Computed values

wurtzite cadmium selenide, [1-100] axis strained uniaxially by -2.4%
functional: Stillinger-Weber (force field)
volume per atom: 27.3 Å³/atom
measured: unstrained CdSe (P63mc): volume 28.05 Å³/atom (diffraction)

orthorhombic lead metaantimonate (PbSb2O6) [Pmma, No. 51]
functional: MACE-MPA-0 (machine-learned potential)
volume per atom: 14.3 Å³/atom
measured: PbSb2O6 (P-31m): volume 14.54 Å³/atom (diffraction)

tetragonal Co1 Ni4 Si3 Y2 [P-4m2, No. 115], [100] axis strained uniaxially by -1%
functional: DFT (PBEsol)
volume per atom: 14.3 Å³/atom

Sr4In3AuN4 [I4mm], +0.75% biaxial strain in the (001) plane
functional: DFT (r2SCAN)
volume per atom: 20.4 Å³/atom

orthorhombic Al3 Mo4 [Fmmm, No. 69]
functional: MACE-MPA-0 (machine-learned potential)
volume per atom: 15.4 Å³/atom

tetragonal Al4 Co3 Ni1 [P4/mmm, No. 123]
functional: PET-OMat-S (machine-learned potential)
volume per atom: 11.7 Å³/atom

Hf8Zn [I4/mmm], at 3 GPa
functional: DFT (r2SCAN)
volume per atom: 20.7 Å³/atom

triclinic C5H16N2O10P2 [P-1, No. 2], at a pressure of 2 GPa
functional: r²SCAN+D3(BJ)
remark: doubtful: the cell isn't fully relaxed
volume per atom: 7.9 Å³/atom
measured: C5H16N2O10P2 (P-1) at ambient pressure: volume 8.76 Å³/atom (193 K, diffraction)

Cd2GeO4 [I-42d]
functional: PBEsol+U
volume per atom: 14.4 Å³/atom
measured: Cd2GeO4 (Pnma): volume 13.54 Å³/atom (diffraction)

hexagonal Fe1 Ni3 [P6_3/mmc, No. 194]
functional: DFT (LDA)
volume per atom: 10.2 Å³/atom
measured: Fe1 Ni3 (Pm-3m): volume 11.14 Å³/atom (diffraction)

Ti2SnPtS8 [P2/m]
functional: rev-vdW-DF2
volume per atom: 20.0 Å³/atom

orthorhombic Co1 Ir4 Ru3 [Amm2, No. 38]
functional: DFT (r2SCAN)
volume per atom: 13.5 Å³/atom

Pt2AuCu2Pd3 [C2/m]
functional: DFT (r2SCAN)
volume per atom: 14.6 Å³/atom

CdZrF6 [R-3]
functional: CHGNet 0.3.0 (machine-learned potential)
volume per atom: 18.7 Å³/atom

tetragonal Cs1 Na2 Sb1 Se4 [I-42m, No. 121], [100] axis strained uniaxially by +0.8%
functional: hybrid DFT (HSE06)
volume per atom: 34.4 Å³/atom

tetragonal lanthanum vanadate, [100] axis strained uniaxially by +2%
functional: DFT (PBEsol)
volume per atom: 15.2 Å³/atom
measured: unstrained LaVO4 (P21/c): volume 13.91 Å³/atom (diffraction)

orthorhombic Mn1 Ni5 [Cmmm, No. 65]
functional: MEAM (force field)
volume per atom: 11.2 Å³/atom

hexagonal Pb3 Ti5 [P6_3/mcm, No. 193]
functional: DFT (r2SCAN)
volume per atom: 20.0 Å³/atom

rhombohedral Hf1 O6 V3 [R-3, No. 148], -1.6% (0001) biaxial strain
functional: hybrid DFT (HSE06)
volume per atom: 11.5 Å³/atom

FeB-type zirconium monogermanide, at a pressure of 4 GPa
functional: DFT (r2SCAN)
volume per atom: 18.3 Å³/atom

tetragonal Cu7 Pb1 [I4/mmm, No. 139]
functional: DFT (r2SCAN)
volume per atom: 13.2 Å³/atom

rhombohedral ordered YTe0.5S0.5 [R-3m, No. 166]
functional: vdW-DF3-opt1
volume per atom: 24.3 Å³/atom

tetragonal Be2 Cd3 S1 Se4 [I-4m2, No. 119], -1.5% (001) biaxial strain
functional: DFT (r2SCAN)
volume per atom: 22.7 Å³/atom

orthorhombic As6 Hf2 Mo1 [C222, No. 21]
functional: DFT (PBEsol)
volume per atom: 17.0 Å³/atom